Cs$_2$PbF$_4$ (I4/mmm, No. 139)
functional: r2SCAN shifted to the HSE06 gap
refractive index at 589 nm (across c): 1.65
refractive index at 589 nm (along c): 1.64

Na$_2$CdSn (P6$_3$/mmc, No. 194)
functional: r2SCAN
volume: 27.2 Å³/atom
measured: volume 27.25 Å³/atom (diffraction)

Ba$_2$PtZn$_3$Ga$_4$ (P-4m2, No. 115)
functional: r2SCAN
width of hyperbolic range: 0.00 eV
mean interband ε2 from 800 to 2500 nm: 35

CaCu$_2$Sn (P6$_3$/mmc, No. 194)
functional: r2SCAN
wavelength (dip in reflectance): 480 nm
reflectance (dip in reflectance): 41 %